{"compound": "W8VZr", "space_group": "R-3m", "method": "PBE", "heat of formation [eV per atom]": -0.01}
{"compound": "CuKI3", "space_group": "C2/m", "method": "HSE06", "computed band gap [eV]": 0.66}
{"compound": "Al2PtLi", "space_group": "Fm-3m", "system": "compare: elements", "method": "LDA", "DFT-LDA atomic volume [Å3/atom]": 13.40, "LDA formation energy [eV per atom]": -0.877, "experiment": "volume 13.44 Å³/atom (diffraction)"}
{"compound": "Ga3Ni5La", "space_group": "Cmcm", "method": "r2SCAN", "mass density [g/cm^3]": 7.88, "energy relative to the most stable decomposition products [meV per atom]": 41, "cohesive energy Ec [eV per atom]": 4.38, "DOS at EF [per eV per atom]": 0.55}
{"compound": "Bi2O2Se", "space_group": "C2/m", "method": "r²SCAN+D4", "mass density [g/cm^3]": 8.34, "energy relative to the most stable decomposition products [meV per atom]": 98}
{"compound": "In4Ce", "space_group": "Imma", "method": "PBE", "mass density [g/cm^3]": 7.55, "energy relative to the most stable decomposition products [meV per atom]": 35, "cohesive energy Ec [eV per atom]": 3.03, "DOS at EF [per eV per atom]": 1.56}
{"compound": "TaMgLiO4", "space_group": "Cmcm", "method": "r2SCAN", "magnetization M [μB/atom]": 0.00}
{"compound": "Ba2SrI6", "space_group": "P-3", "method": "vdW-DF-cx", "magnetization M [μB/atom]": 0.00}
{"compound": "RbKO", "space_group": "F-43m", "method": "r2SCAN", "magnetization M [μB/atom]": 0.00}
{"compound": "Bi2Y4F", "space_group": "I4/mmm", "method": "r2SCAN", "remark": "the magnetic order is undecided", "site magnetic moment (max.) [μ_B]": 0.07, "saturation magnetization [T]": 0.04, "magnitude of the spin polarization at the Fermi level [%]": 0.0, "magnetic energy difference ΔE = E_other − EFM (lowest-energy other order) [meV per magnetic atom]": 0.5}
{"compound": "NbCr3O8", "space_group": "P2", "method": "r²SCAN+U", "magnetization M [μB/atom]": 0.58}
{"compound": "Hg3NaO3Cl", "space_group": "R-3", "method": "r²SCAN+rVV10", "modulus of elasticity in shear [GPa]": 10, "elastic modulus (E) [GPa]": 28}
{"compound": "Cd2PtMg2", "space_group": "Pn-3m", "method": "r2SCAN", "atomic volume [Å3/atom]": 23.6}
{"compound": "ordered HfBr1.5Cl1.5", "space_group": "Pmmn", "method": "HSE06", "computed direct gap Eg^dir [eV]": 0.82}
{"compound": "Ni3KP", "space_group": "I4mm", "method": "r²SCAN+rVV10", "atomic volume [Å3/atom]": 14.7}
{"compound": "Ag3HgP2O8", "space_group": "C2/m", "method": "r2SCAN", "mass density [g/cm^3]": 6.64, "cohesive energy Ec [eV per atom]": 4.09, "DOS at EF [per eV per atom]": 0.315}
{"compound": "CuCoC2O6", "space_group": "P21/c", "method": "r2SCAN", "heat of formation [eV per atom]": -1.27}
{"compound": "Mo3Li2S4", "space_group": "P1", "method": "PBE", "heat of formation [eV per atom]": -0.95}
{"compound": "NaKSe", "space_group": "P-62m", "method": "r²SCAN+rVV10", "atomic volume [Å3/atom]": 27.5, "experiment": "NaKSe (Pnma): volume 28.00 Å³/atom (diffraction)"}
{"compound": "CsMgP", "space_group": "P4/nmm", "method": "HSE06", "computed band gap [eV]": 2.09}
{"compound": "VTlF6", "space_group": "R-3m", "method": "HSE06", "computed band gap [eV]": 2.79}
{"compound": "Co3O4", "space_group": "Cmmm", "system": "temperature: 1200", "method": "PET-OMat", "average coefficient of linear thermal expansion between 300 K and 1200 K from MD simulations using a universal machine-learning potential [×10⁻⁶ K⁻¹]": 21.9, "thermal expansion anisotropy (max − min over the cell axes) from 300 K to 1200 K in MD with a universal interatomic potential [×10⁻⁶ K⁻¹]": 21.2}
{"compound": "Np2C", "space_group": "R-3m", "method": "r²SCAN+rVV10", "atomic volume [Å3/atom]": 15.3}
{"compound": "FeNaN2", "space_group": "I-42d", "method": "r2SCAN", "heat of formation [eV per atom]": -0.01}
{"compound": "MnCN2", "space_group": "R-3m", "method": "r2SCAN", "mass density [g/cm^3]": 3.46, "energy relative to the most stable decomposition products [meV per atom]": -6, "cohesive energy Ec [eV per atom]": 5.41}
{"compound": "LaBe2H7", "space_group": "R-3", "method": "HSE06", "computed direct gap Eg^dir [eV]": 4.25}
{"compound": "ordered CsIn0.5Ga0.5F3", "space_group": "Fm-3m", "method": "r²SCAN+rVV10", "mass density [g/cm^3]": 5.07, "energy relative to the most stable decomposition products [meV per atom]": 34, "cohesive energy Ec [eV per atom]": 4.10}
{"compound": "AlNaS2", "space_group": "R-3m", "method": "HSE06", "computed direct gap Eg^dir [eV]": 4.08}
{"compound": "In2Na", "space_group": "P63/mmc", "method": "r2SCAN", "mass density [g/cm^3]": 5.28, "energy relative to the most stable decomposition products [meV per atom]": -28, "cohesive energy Ec [eV per atom]": 2.19, "DOS at EF [per eV per atom]": 0.35}
{"compound": "K2SiP2", "space_group": "Ibam", "method": "r2SCAN", "mass density [g/cm^3]": 2.06, "energy relative to the most stable decomposition products [meV per atom]": -107, "cohesive energy Ec [eV per atom]": 3.24}
{"compound": "BaCu8P4", "space_group": "I4/m", "method": "r2SCAN", "heat of formation [eV per atom]": -0.35}
{"compound": "CoScH6", "space_group": "R-3m", "method": "r2SCAN", "magnetization M [μB/atom]": 0.00}